## berthierite (FeSb2S4) [Pnma], -2.4% biaxial strain in the (001) plane
r2SCAN results
volume per atom: 19.8 Å³/atom
lab value: unstrained FeSb2S4 (Pnma): volume 21.77 Å³/atom (diffraction)

## Ti₄AlCN₄ [R3m]
PBE results
volume per atom: 9.6 Å³/atom

## ordered Sn₀.₅Ge₀.₅O [P4/nmm], +4.5% biaxial strain in the (001) plane
rev-vdW-DF2 results
volume per atom: 17.0 Å³/atom

## vacancy-ordered double perovskite cesium hexachloromolybdate(IV)
PBE results
remark: doubtful
maximum site-projected spin moment: 1.337 Bohr magnetons

## Ga₂BAs₃ [Imm2], -1% biaxial strain in the (010) plane
PBE results
length of lattice vector a: 3.782 Å
unit cell dimension b: 11.58 Å
c: 5.458 Å
crystal density: 5.212 g/cm^3
mean NN distance: 2.226 Å
shortest As–neighbor distance in the first coordination shell: 2.091 Å

## MgCd₃S₂Te₂ [P3m1], on the lattice of MgZn3S2Te2
PBE0 results
theoretical minimum vertical band gap: 1.950 eV

## Cu₂ZnHfSe₄ [I4̄], -2% uniaxial strain along [001]
MACE-MPA-0 (machine-learned potential) results
volume per atom: 23.6 Å³/atom

## HfZrCN [R3m], -1% biaxial strain in the (0001) plane
PET-OMAD-S (machine-learned potential) results
volume per atom: 11.9 Å³/atom